| compound | symmetry | theory | remark | result | experiment |
|---|---|---|---|---|---|
| BaPrS₆Sn₂ | Pmc2₁, orthorhombic | DFT-HSE06 | 4f levels left out | theoretical minimum direct band gap 0.97 eV; bandgap calculated with spin–orbit coupling (SOC) 0.97 eV; theoretical lowest direct energy gap with spin–orbit effects 0.97 eV | - |
| BaCaCuO3 | C2/m | DFT-r2SCAN | - | theoretical minimum direct band gap 1.12 eV | - |
| Sr3C3Te | P-6m2 | DFT-r2SCAN | - | theoretical minimum direct band gap 1.89 eV; bandgap calculated with spin–orbit coupling (SOC) 1.20 eV | - |
| AlCl₆Rb₂Tl | P2₁/c, monoclinic | r2SCAN+rVV10 | - | theoretical minimum direct band gap 4.60 eV; bandgap calculated with spin–orbit coupling (SOC) 4.01 eV | - |
| yttrium nitride (YN) | P6₃/mmc, hexagonal | DFT-HSE06 | - | theoretical minimum direct band gap 1.98 eV; bandgap calculated with spin–orbit coupling (SOC) 1.69 eV | YN (Fm-3m): smallest direct gap 1.45 eV (powder, optical absorption edge), band gap 1.5 eV |
| Fr2CuAmBr6 | Fm-3m | DFT-HSE06 | - | theoretical minimum direct band gap 1.09 eV | - |
| Br₂CoF₂Rb₂ | C2/m, monoclinic | DFT-HSE06 | - | theoretical minimum direct band gap 4.71 eV | - |
| HfK₂SrTe₄ | P2/m, monoclinic | DFT-HSE06 | - | theoretical minimum direct band gap 1.01 eV; bandgap calculated with spin–orbit coupling (SOC) 0.81 eV; theoretical lowest direct energy gap with spin–orbit effects 0.81 eV | - |
| FeGe₂MgO₆ | C2/c, monoclinic | r2SCAN+U | - | theoretical minimum direct band gap 1.30 eV | - |
| MnNbO₆Sr₂ | C2/m, monoclinic | DFT-HSE06 | - | theoretical minimum direct band gap 2.72 eV | - |
| Cr2NiB2 | Immm | DFT-HSE06 | - | theoretical minimum direct band gap 1.16 eV | - |
| GaO₁₂Rb₂Si₄Y | C2/c, monoclinic | DFT-HSE06 | - | theoretical minimum direct band gap 6.00 eV; bandgap calculated with spin–orbit coupling (SOC) 6.00 eV | - |